Computed values

Y$_{4}$SnPTe$_{2}$ [#74], C2/m ordered phase, 62% dissimilar pairs | DFT-r2SCAN | computed bandgap energy: 0.00 eV
MgSc$_{2}$GeN$_{4}$ [#121], uniaxial ε_[100] = -1.5%, ε$_{⊥}$ = 0 | DFT-HSE06 | computed bandgap energy: 4.07 eV
Ga$_{2}$InPAs$_{2}$ [#156], (0001) plane strained biaxially by +1.5% | N12-SX | computed bandgap energy: 1.00 eV
Sc3Mn2Ag [P4/mmm] | DFT-PBEsol | computed bandgap energy: 0.00 eV
W$_{2}$Au [#12] | r2SCAN+rVV10 | computed bandgap energy: 0.00 eV
HgBe$_{2}$S$_{2}$Te [#156] | DFT-HSE06 | computed bandgap energy: 0.00 eV
InGa$_{2}$Al$_{3}$N$_{6}$ [#156], (0001) in-plane biaxial strain of -2.25%, no out-of-plane cell relaxation | PBE0@PBE | computed bandgap energy: 3.00 eV
BiS2 [C2/m] | rev-vdW-DF2 | computed bandgap energy: 0.90 eV [measured: BiS2 (monoclinic high-pressure phase, C2/m): band gap = 1.1 eV (powder, UV-Vis-NIR spectroscopy)]
Sn$_{2}$GeTe$_{6}$ [#164] | DFT-HSE06 | computed bandgap energy: 0.00 eV
Hg$_{6}$S$_{4}$SeTe [#8] | BEEF-vdW | computed bandgap energy: 0.00 eV
orthorhombic perovskite strontium zirconium oxide [#62], uniaxial strain ε = +1.2% along [100] | CAM-B3LYP | computed bandgap energy: 8.57 eV
NaMg$_{2}$AlSeS$_{3}$ [#8], (010) plane strained biaxially by +1% | CAM-B3LYP | computed bandgap energy: 6.88 eV
Hg$_{7}$S$_{2}$Te$_{5}$ [#160], under an applied pressure of 1.5 GPa | DFT-HSE06 | computed bandgap energy: 0.00 eV
Al5N3As2 [C2] | DFT-HSE06 | computed bandgap energy: 1.71 eV
Cs$_{4}$RbAgO$_{2}$Se [#123] | DFT-PBEsol | computed bandgap energy: 1.19 eV
Hf$_{2}$Ta$_{5}$ [#139] | DFT (LDA) | computed bandgap energy: 0.00 eV
SrInAgSSe$_{2}$ [#63] | DFT-r2SCAN | computed bandgap energy: 0.59 eV
IrB (iridium monoboride) [#63] | HSEsol | computed bandgap energy: 0.00 eV
Ca2TaCo4Si3 [P-4m2] | DFT-HSE06 | computed bandgap energy: 0.00 eV
C6H8N2O2 [P21/c], at 1.5 GPa | r2SCAN+D3(BJ) | computed bandgap energy: 2.29 eV
stannite Cu$_{2}$ZnGeTe$_{4}$ | r2SCANh (remark: doubtful) | computed bandgap energy: 0.34 eV
TaAs (tantalum arsenide) [#109], uniaxial strain ε = +2% along [100] | HISS | computed bandgap energy: 0.00 eV
Sr$_{2}$ZrPt$_{3}$Sb$_{4}$ [#115], (001) plane strained biaxially by -2.4% | DFT-HSE06 | computed bandgap energy: 0.00 eV
Sr$_{6}$Pt$_{2}$Au [#162], (0001) plane strained biaxially by -1.2% | DFT-r2SCAN | computed bandgap energy: 0.00 eV